Calculated properties

We ran r²SCAN+rVV10 on KHf2N3 (#164) and found that its formation energy is -1.68 eV per atom.
We ran r2SCAN meta-GGA on Cs2Pd3Hg5 (#166) and found that its formation energy is -0.28 eV per atom.
We ran r²SCAN+rVV10 on Ba2CaF6 (P21/c) and found that its formation energy is -4.22 eV per atom.
We ran r²SCAN+rVV10 on BaYInTe4 (Pnma) and found that its formation energy is -1.36 eV per atom.
When Heusler NdCu2In is calculated with r2SCAN meta-GGA, the formation energy is -0.33 eV per atom.
We ran r2SCAN meta-GGA on UOSe (P4/nmm) and found that its formation energy is -2.69 eV per atom.
When Na2CdSiO4 (#7) is calculated with r2SCAN meta-GGA, the formation energy is -2.22 eV per atom.
We ran r2SCAN meta-GGA on AuZr6N4 (#139) and found that its formation energy is -1.55 eV per atom.
When Hg2Cd3Cl10 (R-3m) is calculated with r²SCAN+rVV10, the formation energy is -1.08 eV per atom.
When CuAlSeS (Pmc21) is calculated with r²SCAN+rVV10, the formation energy is -0.83 eV per atom.
When Bi2ZnF8 (#12) is calculated with r2SCAN meta-GGA, the formation energy is -2.58 eV per atom.
We ran r2SCAN meta-GGA on SrPtSi (#198) and found that its formation energy is -1.10 eV per atom.
We ran r2SCAN meta-GGA on Ca3Si4 (#71) and found that its formation energy is -0.51 eV per atom. In the lab, Ca3Si4 (P63/m) shows a formation enthalpy of -284.2 kJ/mol (powder, 298 K, Knudsen effusion mass spectrometry and microbalance).
We ran r²SCAN+D4 on cubic yttrium oxyfluoride (#216) and found that its formation energy is -4.21 eV per atom. Experiment gives YOF (R-3m) a formation enthalpy of -1235 kJ/mol, or -4.266 eV/atom (powder, 298 K, oxide melt drop solution calorimetry).
We ran r²SCAN+rVV10 on PbBi2O6 (#149) and found that its formation energy is -1.08 eV per atom.
When Ho4NiBi3 (#25) (without spin polarization) is calculated with r2SCAN meta-GGA, the formation energy is -0.69 eV per atom.
We ran r2SCAN meta-GGA on Sr4MgRe2O12 (#148) and found that its formation energy is -2.63 eV per atom.
We ran optB86b-vdW on 4Hc-tantalum diselenide and found that its formation energy is -0.82 eV per atom.
When Ba2Ac2CuGa3 (#25) is calculated with r2SCAN meta-GGA, the formation energy is -0.40 eV per atom.
We ran r2SCAN meta-GGA on Li3ZnGaS4 (#7) and found that its formation energy is -1.21 eV per atom.
We ran r2SCAN meta-GGA on orthorhombic MnAl6 and found that its formation energy is -0.12 eV per atom. Measurements on it find a formation enthalpy of -86.65 kJ/mol, or -0.1283 eV/atom.
When UWO6 (R-3) is calculated with r²SCAN+D4, the formation energy is -2.73 eV per atom.
We ran r2SCAN meta-GGA on titanium phosphide (#225) (without spin polarization) and found that its formation energy is -1.22 eV per atom. Experiment gives TiP (hexagonal, P63/mmc) a formation enthalpy of -283 kJ/mol, or -1.47 eV/atom (298 K).
We ran r2SCAN meta-GGA on BaHfCo4Si4 (P4/mmm) and found that its formation energy is -0.52 eV per atom.